DFT results

compound  space group  system  theory  remark  result  measured
TaW2MoS8  Cm  neutral S-site vacancy (V_S) (site 4 of 8), 24-atom cell, from the pure elements  r2SCAN+D3(BJ)  -  defect formation enthalpy ΔHf 3.4 eV  -
IrNi3Pd2  Amm2  -  PET-OMat-S (machine-learned potential)  -  isotropic shear modulus μ (Hill approximation) 60.49 GPa; VRH Young's modulus 164.8 GPa; highest zone-center phonon frequency of the computed cell 240.9 1/cm; enthalpy of mixing ΔH_mix from the Amm2 end members IrNi5 and IrPd5 57.19 meV per atom; Hill-averaged Poisson ratio 0.362; longitudinal sound velocity vl (polycrystalline) 4.787 km/s  -
Cd3Hg2STe4  P1  (010) face, 9.0 Å film  hybrid DFT (HSE06)  -  average nearest-neighbour interatomic distance 2.679 Å; extent of the slab's atomic coordinates along the surface normal 7.487 Å; shortest interatomic distance 2.480 Å  -
Ge7C  Pmm2  Ge-site Mn (Mn_Ge) (site 1 of 5), 1 in 56  DFT (LDA)  -  DOS within ~0.4 eV of EF 0.100 states/eV per atom; near-EF spin polarization 13.71 %; M_tot per cell 3.401 μB; maximum site-projected spin moment 3.823 μB  -
IrGa2  P-62m  -  GAM  doubtful: it includes the strain energy of another functional's geometry  formation enthalpy -0.5 eV/atom  -
GeS2O8  C2/m  neutral Li in an interstitial position (Li_i), 33-atom cell  EV93  -  M_tot per cell 0.996 μB; maximum site-projected spin moment 0.420 μB  -
ordered PtS1.5Te0.5  P1  -  r2SCAN+D3(BJ)  -  volume 20 Å^3/atom  -
Hf2RhAu3  P4mm  (110) face, 9.8 Å film  hybrid DFT (HSE06)  -  DOS within ~0.2 eV of EF 0.319 states/eV per atom  -
CdZnSe2  C2  Bi substituting for Se (next to 1 Cd and 3 Zn), 1 in 18  hybrid DFT (HSE06)  doubtful: a hybrid seldom loses a moment, so this one has probably kept a false state from its start  calculated largest spacing between adjacent energy levels near the Fermi level 0.723 eV; calculated electronic gap between occupied and empty levels 0.000 eV; M_tot per cell 0.000 μB; maximum site-projected spin moment 0.001 μB  undoped CdZnSe2 (alloy, F-43m): band gap = 2.1 eV (experimental value quoted from Adachi's 2009 compilation)
Ti2Nb2CN3  P4mm  (110) surface, 4.3 Å film  DFT (r2SCAN)  -  surface energy σ 1.4 J/m^2  -
L21 MgNi2Sb  -  Sb-site Pb (Pb_Sb), 1 in 8  DFT (LDA)  doubtful: it includes the strain energy of another functional's geometry  substitution energy E_sub 0.6 eV  -
Sr4PBiO  I4mm  Sb substituting for Bi, 1 in 5  hybrid DFT (HSE06)  -  calculated largest spacing between adjacent energy levels near the Fermi level 1.708 eV; calculated electronic gap between occupied and empty levels 1.708 eV  -
SrCo5P2  Immm  -  hybrid DFT (HSE06)  -  calculated bandgap energy 0.0 eV  -
ScTeI  Pmmn  -  r2SCAN+D3(BJ)  -  calculated bandgap energy 1.0 eV  -
Hf2NbAg  P4/mmm  neutral Nb-site vacancy (V_Nb), 32-atom cell, from the pure elements  DFT (PBEsol)  -  defect formation enthalpy ΔHf 2.0 eV  -
HfMn4As2  P42/mnm  -  hybrid DFT (HSE06)  doubtful  net magnetization 1.8 μB per atom  -